[r2SCAN+rVV10] CsTlTeS2 in Cmc2_1: density = 5.44 g/cm^3, cohesive energy per atom = 3.00 eV atom⁻¹
[r2SCAN] Sr2AuH2I in P4mm: calculated bandgap energy = 2.38 eV
[r2SCAN] CaInAlS4 in I-4: density = 3.09 g/cm^3
[PBEsol, from the optical spectrum] SnSb2 in P-3m1, wavelength: 300, thickness: 10: intraband plasma energy ħω_p = 9.99 eV
[PBEsol] SnP in Pmma: density = 4.76 g/cm^3, DOS at the Fermi level = 0.33 per eV per atom [measured: SnP (hexagonal): density = 4.98 g/cm³ (298 K)]
[r2SCAN+rVV10] HgMnS2 in R3m: heat of formation = -0.63 eV atom⁻¹
[r2SCAN] MgBe4S5 in Cmc21: volume per atom = 15.9 Å3/atom
[r2SCAN] Ba5Sn3 in I4/mcm: volume per atom = 44.1 Å3/atom [measured: volume = 42.66 Å³/atom (diffraction)]
[r2SCAN, of the electrons alone, at long wavelengths] Li2HfWO6 in R3: optical index n = 2.173, birefringence = 0.028
[r2SCAN] Pt2PdSi in I4/mcm: α_sol (flat surface) = 42 %, plasmonic figure of merit −ε′/ε″ at 633 nm = 0.00, 633 nm reflectivity = 57 %, luminous transmittance in daylight (10 nm film) = 18 %, reflectance difference between polarizations at 633 nm = 4 points, mean imaginary relative permittivity ε″ due to interband transitions in the 800–2500 nm range = 40.3
[vdW-DF-cx] Tl2SbF5 in I4mm: volume per atom = 20.1 Å3/atom
[r2SCAN] Rh3PbBi2 in P6/mmm: heat of formation = -0.04 eV atom⁻¹
[HSE06] CsRbLi2Cl4 in P4mm: calculated minimum direct band gap = 6.75 eV
[r2SCAN] CsRb3AgSb in Cmcm: volume per atom = 44.2 Å3/atom
[PBEsol] LaTcSi in P4/nmm: logarithmically averaged phonon energy ħω_log = 10.5 meV, London magnetic penetration depth of the defect-free crystal = 86 nm, intrinsic coherence length ξ0 = 531 nm, electron–phonon coupling constant times mean square phonon energy = 125 meV²
[r2SCAN+rVV10] RbK2Bi in Fm-3m: heat of formation = -0.52 eV atom⁻¹